HSE06 hybrid DFT run on D022 VNi3 finished: density of states within about 0.2 eV of the Fermi level = 0.354 states/eV per atom, mean Fermi velocity = 4.621 10⁵ m/s
DFT (PBEsol) run on shandite-type Rh3Pb2S2, (0001) in-plane biaxial strain of -0.8% finished: density of states within about 0.2 eV of the Fermi level = 0.508 states/eV per atom, energy relative to the unstrained cell = 1.599 meV/atom, mean in-plane stress, positive in tension = -1.766 GPa
optB88-vdW run on HfSTe (R-3m) finished: density of states within about 0.2 eV of the Fermi level = 0.205 states/eV per atom
vdW-DF2 run on HfWTi3C5 (R3m), at p = 2 GPa finished: density of states within about 0.2 eV of the Fermi level = 0.263 states/eV per atom
vdW-DF-cx run on AlB2-type CrB2, (0001) in-plane biaxial strain of +1.5% finished: density of states within about 0.2 eV of the Fermi level = 0.841 states/eV per atom, mean Fermi velocity = 2.800 10⁵ m/s, spin polarisation near the Fermi level = 46.76 %, largest spin moment on one atom = 0.363 μB [expt.: unstrained CrB2 (hexagonal C32 (AlB2-type), P6/mmm): ordered moment = 0.5 μB (single crystal, for Cr, neutron scattering)]
HSE06 hybrid DFT run on AgCdSeF (P4/nmm) finished: density of states within about 0.2 eV of the Fermi level = 0.079 states/eV per atom
TPSS run on ScTiPd6 (P4/mmm), -2% biaxial strain in the (001) plane (remark: doubtful) finished: density of states within about 0.2 eV of the Fermi level = 0.429 states/eV per atom
DFT-LDA run on Ca2La2Pd2CuAg (Cm), at p = 0.5 GPa finished: density of states within about 0.2 eV of the Fermi level = 0.705 states/eV per atom
r²SCAN+D3(BJ) run on rock-salt InSb, at p = 1 GPa finished: density of states within about 0.2 eV of the Fermi level = 0.593 states/eV per atom, mean Fermi velocity = 9.927 10⁵ m/s
r²SCAN+SOC run on TaV7 (I4/mmm) finished: density of states within about 0.2 eV of the Fermi level = 1.664 states/eV per atom
r2SCAN meta-GGA run on W (Im-3m), -0.5% uniaxial strain along [110] finished: density of states within about 0.2 eV of the Fermi level = 0.391 states/eV per atom, mean Fermi velocity = 8.445 10⁵ m/s, energy relative to the unstrained cell = 0.606 meV/atom, uniaxial stress, positive in tension = -2.320 GPa
rSCAN run on ordered Sn0.5Ge2.5Pb (Pmm2), -2.25% uniaxial deformation along [001] finished: density of states within about 0.2 eV of the Fermi level = 0.115 states/eV per atom, energy relative to the unstrained cell = 2.324 meV/atom, uniaxial stress, positive in tension = -1.168 GPa
DFT (PBEsol) run on ZrScC4 (P6/mmm), on the lattice of ZrScB4 finished: density of states within about 0.2 eV of the Fermi level = 0.370 states/eV per atom
r2SCAN meta-GGA run on LiAc2OsSe6 (Fm-3m) finished: density of states within about 0.2 eV of the Fermi level = 0.900 states/eV per atom
r2SCAN meta-GGA run on Ni4GaSn2Sb (I4/mmm) finished: density of states within about 0.2 eV of the Fermi level = 0.638 states/eV per atom
rev-vdW-DF2 run on NbMoS4 (P2/m) finished: density of states within about 0.2 eV of the Fermi level = 0.547 states/eV per atom